DFT results

When Hf4ZrCN4 in Cm, No. 8 is calculated with GGA-PBEsol, the density of states within about 0.4 eV of the Fermi level is 0.263 states/eV per atom.
When a (111)-oriented surface of Ni (5.9 Å film) is calculated with LDA, the magnetic moment is 0.63 μB per atom.
When a (100)-oriented surface of ScPO4 in I-4, No. 82 (5.7 Å film) is calculated with GGA-PBE, the surface energy is 0.35 J/m².
We ran r2SCAN+D3(BJ) on SnO2 in P63mc, No. 186 and found that its volume is 12.9 Å³ per atom. Measurements on SnO2 (P42/mnm) find a volume of 11.92 Å³/atom (diffraction).
When a (10-10)-oriented surface of MoIr in R-3m, No. 166 (6.3 Å film) is calculated with RPBE, the density of states within about 0.2 eV of the Fermi level is 1.061 states/eV per atom.
When TiVSi4 in F222, No. 22 is calculated with GGA-PBE, the lattice constant a is 4.701 Å, the lattice constant b is 8.139 Å, the lattice constant c is 8.476 Å, the density is 4.325 g/cm³, the mean distance to the nearest neighbour is 2.506 Å and the shortest distance between two atoms is 2.496 Å.
When a (010)-oriented surface of GeSiN2O in Cm, No. 8 (9.0 Å film) is calculated with PBE+D3(BJ), the electron affinity is 4.73 eV.
We ran GGA-PBE on a (101)-oriented surface of KInTe2 in I4/mcm, No. 140 (5.5 Å film) and found that its electron affinity is 2.28 eV.
When Zn2Sn3O8 in P63mc, No. 186 is calculated with LDA, the computed widest gap near the Fermi level is 1.193 eV and the computed gap between filled and empty levels is 1.193 eV.
When the (001) surface of YNbO4 in P2/c (5.3 Å film) is calculated with r²SCAN, the surface energy is 0.99 J/m².
We ran SCAN on As incorporated on the Ge sublattice (AsGe) in ordered Ge0.25Si0.75 in R3m, No. 160 (1 in 7) and found that its computed widest gap near the Fermi level is 0.769 eV and its computed gap between filled and empty levels is 0.000 eV.
We ran r2SCAN+D4 on a two-dimensional crystal of Sb2SeTe2 in R3m, No. 160 (2 layers) (remark: doubtful) and found that its electron affinity is 4.86 eV.
We ran r²SCAN on a neutral Mg vacancy (next to 3 Se and 1 Te) in Mg6S2Se3Te in P3m1 (48-atom cell, from the pure elements) and found that its formation energy is 4.92 eV.
We ran GFN1-xTB (tight binding) on WSeS in Cm, No. 8 and found that its volume is 17.7 Å³ per atom.
When a (110)-oriented surface of Al2MnCu in P4/mmm, No. 123 (5.9 Å film) is calculated with GGA-PBEsol, the mean distance to the nearest neighbour is 2.535 Å, the distance between the film's outermost nuclei is 4.119 Å and the shortest distance between two atoms is 2.529 Å.
When Se incorporated on the P sublattice (SeP) in cubic AlP (1 in 27) is calculated with r²SCAN, the lattice constant a is 5.476 Å, the mean distance from the doped site to its 4 nearest neighbours is 2.519 Å and the change in volume per atom is 0.154 %.